Computed values

Q: What does PBE give for LuYSn6 (space group P4/mmm)?
A: The theoretical density is 7.773 g/cm3, the average nearest-neighbour interatomic distance is 3.313 Å, the unit-cell parameter a is 4.695 Å, the unit cell dimension c is 9.458 Å and the average nearest-neighbor distance at the 12-coordinate Y site is 3.343 Å.

Q: What does PBE give for ordered Si0.5Ge0.5 (space group Pmma)?
A: The maximum distance from Ge to its first-shell neighbors is 2.465 Å.

Task: estimate the PBEsol result for ThCr2Si2-type LaCo2P2 (space group I4/mmm).
Answer: average volume per atom 15.4 Å³/atom

Q: What does r2SCAN give for cubic strontium dichloride?
A: The average volume per atom is 28.6 Å³/atom.
Measurements on it find a volume of 28.30 Å³/atom (diffraction).

Q: What does MACE-MPA-0+D3(BJ) (machine-learned potential) give for HgZnSe2 (space group P3m1)?
A: The average volume per atom is 26.0 Å³/atom.

Task: estimate the BLYP result for Ni3ZnN (space group Pm-3m) (remark: without LO-TO splitting).
Answer: highest-frequency Γ mode without LO–TO splitting 575 cm^-1

Task: estimate the PET-MAD-S 1.6 (machine-learned potential) result for BeY3PS4 (space group P-43m).
Answer: average volume per atom 22.7 Å³/atom

Task: estimate the PET-OMat-S (machine-learned potential) result for Sr2In3As3 (space group P4mm).
Answer: B0 26 GPa

Task: estimate the PBE result for MoW2S9 (space group Cmmm).
Answer: DOS within ~0.4 eV of EF 0.642 states/eV per atom

Task: estimate the PBE result for rhombohedral Al4C3 (space group R-3m) (-2% uniaxial strain along [0001]).
Answer: unit-cell parameter a 3.365 Å, unit cell dimension c 24.63 Å, theoretical density 2.970 g/cm3, average nearest-neighbour interatomic distance 1.961 Å, shortest bond length from C to its first coordination sphere 1.904 Å and maximum distance from C to its first-shell neighbors 2.174 Å
Measurements on unstrained Al4C3 (D71, R-3m) find a = 3.33, c = 24.94 Å and a density of 2.95 g/cm³.

Task: estimate the MACE-MPA-0 (machine-learned potential) result for NaRhPtBi (space group F-43m).
Answer: lowest zone-center optical phonon frequency (negative if imaginary) 80.22 cm^-1

Q: What does GLLB-SC give for Ba2ZrPbO6 (space group P4/mmm) (+1.5% uniaxial strain along [001])?
A: The electron effective mass is 0.26 m0.

Task: estimate the PBEsol result for GeSiO4 (space group Pmn21).
Answer: electron effective mass 0.37 m0

Q: What does r2SCAN give for Th2MnN3 (space group C2/m)?
A: The magnetic moment is 0.00 μB/atom.

Q: What does PBEsol give for GeZnO2 (space group R-3m)?
A: The computed bandgap is 0.35 eV.

Task: estimate the LDA result for ordered W0.25Mo0.75S2 (space group Imm2).
Answer: hole effective mass (harmonic mean over directions) 0.723 m0

Q: What does PBEsol give for CuRu2P2I2 (space group F-43m) ([111] axis strained uniaxially by -1%)?
A: The DOS within ~0.4 eV of EF is 0.440 states/eV per atom.

Task: estimate the PBE result for CsAlSeTe (space group Fmmm).
Answer: unit-cell parameter a 6.994 Å, b 12.42 Å, unit cell dimension c 13.16 Å, theoretical density 4.257 g/cm3, average nearest-neighbour interatomic distance 2.772 Å and shortest bond length from Cs to its first coordination sphere 3.497 Å

Task: estimate the LDA+SOC result for Ge2SiC (space group P-6m2) (at 4 GPa).
Answer: computed bandgap 0.00 eV

Task: estimate the PBE result for t-hafnium dioxide ((001)-plane biaxial strain: +0.8%).
Answer: computed minimum direct band gap 4.545 eV
In the lab, unstrained HfO2 (monoclinic, P21/c) shows a smallest direct gap of 5.61 eV (powder, 300 K, diffuse reflectance).

Task: estimate the MACE-MPA-0 (machine-learned potential) result for ordered GeZr0.5Ti0.5O3 (space group Pmm2) (remark: doubtful: it relaxed to a cell whose proportions differ from the given one's by over 8%; without LO-TO splitting).
Answer: highest-frequency Γ mode without LO–TO splitting 815 cm^-1

Task: estimate the revPBE+D3 result for rhombohedral antimony(III) selenide.
Answer: isotropic shear modulus μ (Hill approximation) 21.93 GPa, isotropic Young's modulus in the Voigt–Reuss–Hill (VRH) scheme 53.74 GPa, elastic stiffness coefficient c11 89.91 GPa, elastic stiffness coefficient c12 23.43 GPa, elastic stiffness coefficient c13 20.08 GPa and elastic stiffness coefficient c33 29.76 GPa

Q: What does PBEsol give for lithium indate (space group R-3m)?
A: The lowest zone-center optical phonon frequency (negative if imaginary) is -121.2 cm^-1.

Task: estimate the r2SCAN result for Hf2SnO6 (space group P-3m1).
Answer: electron effective mass 0.63 m0

Task: estimate the SCAN result for AlN (space group Fm-3m).
Answer: average volume per atom 8.2 Å³/atom
As measured, AlN (P63mc) has a volume of 10.43 Å³/atom (diffraction).

Q: What does HSE06 give for AgFeMn2O6 (space group R3)?
A: The computed bandgap is 1.39 eV.

Q: What does PBEsol give for cadmium diarsenide (space group I4_122)?
A: The computed minimum direct band gap is 0.818 eV.

Q: What does PBEsol give for ZrGeSi2O8 (space group I-4) ((001)-plane biaxial strain: +1.5%)?
A: The unit-cell parameter a is 4.650 Å, the unit cell dimension c is 10.56 Å, the theoretical density is 5.064 g/cm3, the average nearest-neighbour interatomic distance is 1.734 Å, the shortest bond length from Ge to its first coordination sphere is 1.959 Å and the maximum distance from Ge to its first-shell neighbors is 1.959 Å.

Task: estimate the PET-OMat-S (machine-learned potential) result for MnFePt6 (space group Fm-3m) (remark: not the ground state).
Answer: isotropic shear modulus μ (Hill approximation) 76.26 GPa, isotropic Young's modulus in the Voigt–Reuss–Hill (VRH) scheme 203.4 GPa, elastic stiffness coefficient c11 271.4 GPa, elastic stiffness coefficient c12 170.6 GPa and elastic stiffness coefficient c44 100.7 GPa

Q: What does PBE give for a 2D sheet of germanium(II) oxide?
A: The electron effective mass is 0.52 m0.

Q: What does LDA give for NiBr2 (space group P-3m1) (started as octahedral (1T)) (remark: doubtful: it includes the strain energy of another functional's geometry)?
A: The E_form is -0.58 eV per atom.
Experiment gives it a formation enthalpy of -212 kJ/mol, or -0.732 eV/atom (CdI2 type).

Task: estimate the LDA result for Li2VNbO6 (space group R3) (at the lattice parameters of Li2TaNbO6).
Answer: hole effective mass (harmonic mean over directions) 1.914 m0